Calculations on LaAu2Ag2 (I4/mmm) with DFT-PBEsol (remark: without LO-TO splitting) yield a highest zone-center phonon of 154 cm⁻¹.
Calculations on NbW2Mo9 (Immm) (-0.75% biaxial strain in the (010) plane) with PET-OMat-S (machine-learned potential) (remark: without LO-TO splitting) yield a highest zone-center phonon of 262 cm⁻¹.
With PET-OMAD-S (machine-learned potential), we obtain for trigonal ordered Sn0.5Ge1.5C (P3m1) (+1.6% biaxial strain in the (0001) plane) (remark: without LO-TO splitting) a highest zone-center phonon of 647 cm⁻¹.
Calculations on hexagonal PdSrAs (P63/mmc) with optB88-vdW (remark: without LO-TO splitting) yield a highest zone-center phonon of 211 cm⁻¹.
Calculations on monoclinic CdZn2HgSSe3 (Cm) (+1.5% biaxial strain in the (001) plane) with DFT-PBEsol (remark: without LO-TO splitting) yield a highest zone-center phonon of 264 cm⁻¹.
Calculations on orthorhombic Mn2B2Si (Cmmm) (-0.8% biaxial strain in the (001) plane) with DFT (r2SCAN) (remark: without LO-TO splitting) yield a highest zone-center phonon of 989 cm⁻¹.
With hybrid DFT (HSE06), we obtain for monoclinic LiTa2 (P21/m) (on the lattice of Ta2Cu) (remark: without LO-TO splitting) a highest zone-center phonon of 496 cm⁻¹.
Calculations on orthorhombic Cu4CdSrO6 (Pmm2) (+1.2% biaxial strain in the (001) plane) with DFT (r2SCAN) (remark: without LO-TO splitting) yield a highest zone-center phonon of 607 cm⁻¹.
Calculations on Mg4ZnS2Se3 (Imm2) (-0.75% biaxial strain in the (001) plane) with DFT (r2SCAN) (remark: without LO-TO splitting) yield a highest zone-center phonon of 371 cm⁻¹.
Calculations on hexagonal BaO (barium oxide) (P63/mmc) with vdW-DF2 (remark: without LO-TO splitting) yield a highest zone-center phonon of 270 cm⁻¹. When BaO (Fm-3m) is measured, the highest zone-centre phonon is 146 cm⁻¹ (infrared TO mode).
With DFT-PBEsol, we obtain for rhombohedral Al2In2AsSb3 (R3m) (on the lattice of In2Al2PSb3) (remark: without LO-TO splitting) a highest zone-center phonon of 348 cm⁻¹.
Calculations on trigonal Ag2SrSe2 (P-3m1) with MACE-MPA-0 (machine-learned potential) (remark: without LO-TO splitting) yield a highest zone-center phonon of 152 cm⁻¹.
With DFT-PBEsol, we obtain for cubic Au3Ge (Pm-3m) (remark: without LO-TO splitting) a highest zone-center phonon of 128 cm⁻¹.
With BEEF-vdW, we obtain for trigonal V2HfBaO8 (P-3m1) (remark: without LO-TO splitting) a highest zone-center phonon of 945 cm⁻¹.
With DFT (r2SCAN), we obtain for tetragonal CuRh3 (P4/mmm) (remark: without LO-TO splitting) a highest zone-center phonon of 254 cm⁻¹.
Calculations on orthorhombic Pt2Nb (Immm) with DFT (r2SCAN) (remark: without LO-TO splitting) yield a highest zone-center phonon of 194 cm⁻¹.
Calculations on B2 RuTi (Pm-3m) (+4.5% shear strain between [001] and [110]) with hybrid DFT (HSE06) (remark: without LO-TO splitting) yield a highest zone-center phonon of 245 cm⁻¹.
With DFT-PBEsol, we obtain for tetragonal Zn2LaMg2 (I4/mmm) (-2% biaxial strain in the (110) plane) (remark: without LO-TO splitting) a highest zone-center phonon of 291 cm⁻¹.
Calculations on SnSb2Te4 (R-3m) (-0.5% uniaxial strain along [1-100]) with r²SCAN+rVV10 (remark: without LO-TO splitting) yield a highest zone-center phonon of 169 cm⁻¹. In the lab, unstrained SnSb2Te4 (rhombohedral septuple-layer, R-3m) shows a highest zone-centre phonon of 162.4 cm⁻¹ (single crystal, 300 K, Raman).
With hybrid DFT (HSE06), we obtain for trigonal Ni2TiAs2 (P-3m1) (remark: without LO-TO splitting) a highest zone-center phonon of 294 cm⁻¹.
Calculations on cubic magnesium peroxide (-1.5% uniaxial strain along [001]) with DFT-PBEsol (remark: without LO-TO splitting) yield a highest zone-center phonon of 908 cm⁻¹.
With PET-OMat-S+D3(BJ) (machine-learned potential), we obtain for tetragonal SnSrN2 (I-42d) (remark: without LO-TO splitting) a highest zone-center phonon of 644 cm⁻¹.
Calculations on rhombohedral Al3In2AsSb4 (R3m) with hybrid DFT (HSE06) (remark: without LO-TO splitting) yield a highest zone-center phonon of 333 cm⁻¹.
Calculations on Mg2CdZn3S6 (P3m1) with MACE-MPA-0 (machine-learned potential) (remark: without LO-TO splitting) yield a highest zone-center phonon of 323 cm⁻¹.
With DFT-PBEsol, we obtain for CsCl-type RhMn (+2.4% biaxial strain in the (110) plane, other dimensions held) (remark: without LO-TO splitting) a highest zone-center phonon of 217 cm⁻¹.
With DFT-PBEsol, we obtain for rhombohedral ordered In0.2Ga0.8As (R3m) (remark: without LO-TO splitting) a highest zone-center phonon of 269 cm⁻¹.
With hybrid DFT (HSE06), we obtain for orthorhombic RhV (Cmmm) (remark: without LO-TO splitting) a highest zone-center phonon of 367 cm⁻¹.
With DFT-PBEsol, we obtain for hexagonal Ru5W (P-62m) (remark: without LO-TO splitting) a highest zone-center phonon of 244 cm⁻¹.
Calculations on trigonal Pd2Pt3 (P-3m1) with hybrid DFT (HSE06) (remark: without LO-TO splitting) yield a highest zone-center phonon of 204 cm⁻¹.
Calculations on cubic NbAu3Te4 (P-43m) (-3% biaxial strain in the (110) plane) with DFT (r2SCAN) (remark: without LO-TO splitting) yield a highest zone-center phonon of 230 cm⁻¹.
Calculations on In4Al2N3Sb3 (P3m1) with DFT (r2SCAN) (remark: without LO-TO splitting) yield a highest zone-center phonon of 685 cm⁻¹.
With DFT (r2SCAN), we obtain for rhombohedral FeYB2O6 (R-3) (remark: not the ground state; without LO-TO splitting) a highest zone-center phonon of 1232 cm⁻¹.